Calculations on a sheet of TaSnS2Se2 (+1.6% biaxial strain in its plane) with MS2 yield a computed band gap of 0.0 eV.

Calculations on cubic BaF2 (space group Fm-3m) (uniaxial strain ε = +1.6% along [111]) with GW (G0W0 from PBE) yield a computed band gap of 9.5 eV. Measurements on unstrained BaF2 (Fm-3m) find a band gap of 10.5 eV.